Simulation summary

compound  space group  system  measured  theory  remark  result
RbCsC2  Pnma  neutral Cs vacancy, cell size N_atoms = 32  -  TASK  -  total spin magnetic moment of the cell 1 μB; largest single-site spin moment (m_max) 0.059 μB
Al2NbZr3C2  P3m1  (11-20) surface, 6.5 Å slab  -  HSE06 hybrid DFT  -  work function 2.95 eV
CuLuSrSe3  Cmcm  substitutional Te impurity at the Se site (5-fold site), on 1 of 18 sublattice sites  -  MACE-MPA-0 (machine-learned potential)  -  ΔE_sub 0.83 eV
Mg2CrCo3S8  R-3m  Zn substituting for Co, 1 in 6  -  DFT (PBEsol)  not the ground state; doubtful: the moment doesn't fit the electron count, so bands are partly filled on this k-mesh  total spin magnetic moment of the cell 5.222 μB; largest single-site spin moment (m_max) 2.510 μB
AuMg2Ba  Cmcm  (001) surface, 8.4 Å slab  -  HSE06 hybrid DFT  -  computed E_g 0.00 eV
Al6Zn2Ni  P-62m  (10-10) surface, 6.0 Å slab  -  r2SCAN meta-GGA  -  E_surf 0.96 J/m^2
MgCaSr  P-1  -  -  r2SCAN meta-GGA  -  cell volume per atom 40.8 Å³ per atom
In3Se4  Fd-3m  -  -  HSE06 hybrid DFT  -  formation energy from the elements -0.55 eV per atom
Ga3Rh4Sc  R-3m  substitutional Pd impurity at the Rh site (8-fold site), on 1 of 16 sublattice sites  -  DFT (PBEsol)  -  ΔE_sub 0.43 eV
HgCd4S5  Imm2  -  -  MS2  doubtful: it includes the strain energy of another functional's geometry  formation energy from the elements -0.51 eV per atom
Ti5Ge3  P63/mcm  V substituting for Ge, 1 in 12  -  DFT (PBEsol)  -  ΔE_sub 2.75 eV
CdS  R3m  (11-20) surface, 8.2 Å slab  bulk CdS (P63mc): band gap 2.58 eV (at 1.3 K)  DFT (PBEsol)  -  computed min. direct gap 1.822 eV
Ga3InSe4  -  neutral Se vacancy (site 2 of 4) in a sheet, pure-element reservoirs, 32-atom supercell  -  HSE06 hybrid DFT  doubtful: it includes the strain energy of another functional's geometry  formation energy 3.27 eV
VWMo2Si8  Cmm2  -  -  HSE06 hybrid DFT  doubtful: it includes the strain energy of another functional's geometry  formation energy from the elements -0.48 eV per atom
ZnMo2O4  P-1  neutral Mo vacancy (site 2 of 2), cell size N_atoms = 42  -  r²SCAN+SOC  -  DOS near E_F (about ±0.4 eV) 0.245 states/eV per atom
Ga3AlNi4Mn4Nb4  P-43m  -  -  DFT (PBEsol)  -  formation energy from the elements -0.23 eV per atom